{"formula": "Pt3Ge", "sg": "R-3", "case": "(0001) surface, slab: large", "xc": "learned potential, on a structure that it relaxed and DFT didn't", "adsorption energy of O by a learned potential, on a structure that it relaxed and DFT didn't [eV]": 1.53, "adsorption energy of OH by a learned potential, on a structure that it relaxed and DFT didn't [eV]": -0.01, "adsorption energy of O less that of OH by a learned potential, on a structure that it relaxed and DFT didn't [eV]": 1.54}
{"formula": "columbite-type nickel metavanadate", "sg": "Pbcn, #60", "case": "neutral O vacancy (Vac(O))", "xc": "r²SCAN+U", "change of the net moment by a vacancy [μB]": -2}
{"formula": "CaBe3O4", "sg": "P-62c, #190", "xc": "hybrid DFT (HSE06)", "computed least direct gap [eV]": 5.47}
{"formula": "PbLa2S4", "sg": "I-42d, #122", "case": "H interstitial (H(i))", "xc": "the study of a defect (r²SCAN, against HSE06's band edges)", "defect's formation energy in mid-gap, under the growth that favours it [eV]": 1.40, "formation energy of interstitial H⁺ at the valence-band top [eV]": 0.01}
{"formula": "chromium molybdate (Cr2Mo3O12)", "sg": "R-3, #148", "xc": "DFT (r2SCAN)", "volume [Å³ per atom]": 16.7}
{"formula": "W2Co3Ru3", "sg": "Pm, #6", "xc": "DFT (r2SCAN)", "volume [Å³ per atom]": 12.9}
{"formula": "SbSBr", "sg": "Pnma", "xc": "derived from HSE06, and from the study of doping limits (r²SCAN+rVV10, against HSE06's band edges)", "span between the two doping limits [eV]": 1.42}
{"formula": "Cs2HgSnS4", "sg": "P2/c, #13", "xc": "r²SCAN+rVV10", "density [g/cm³]": 4.47, "energy above competing phases [meV/atom]": 37, "cohesive energy [eV/atom]": 3.15}
{"formula": "copper aluminum telluride (CuAlTe2)", "sg": "P21/c, #14", "xc": "r²SCAN+rVV10", "formation energy [eV per atom]": -0.34}
{"formula": "gallium(II) selenide (GaSe)", "sg": "C2/c, #15", "xc": "hybrid DFT (HSE06)", "computed band gap [eV]": 0.94, "observed": "GaSe (P-6m2): band gap 2.03 eV (300 K, quoted from Bube 1960)"}
{"formula": "ScHf3C3N", "sg": "Pm-3m, #221", "xc": "DFT (r2SCAN)", "bulk modulus [GPa]": 236}
{"formula": "trirutile magnesium bismuthate", "xc": "r²SCAN+rVV10", "volume [Å³ per atom]": 12.6}
{"formula": "Sc2HfIr", "sg": "Cmcm", "case": "compare: mixture", "xc": "PBEsol against the same mixture relaxed again", "energy in PBEsol above the mixture of its competing phases [meV per atom]": 99}
{"formula": "MnScReO7 (0001)", "sg": "P-3, #147", "xc": "r²SCAN+U+rVV10", "semilocal ionisation energy [eV]": 8.32, "semilocal electron affinity [eV]": 5.61}
{"formula": "TiAl2Si", "sg": "I4/mmm, #139", "xc": "DFT (r2SCAN)", "shear modulus [GPa]": 93, "Young's modulus [GPa]": 223}
{"formula": "CsRbIn2Sb2Te2", "sg": "P-1, #2", "xc": "r²SCAN+rVV10", "magnetic moment [μB per atom]": 0.00}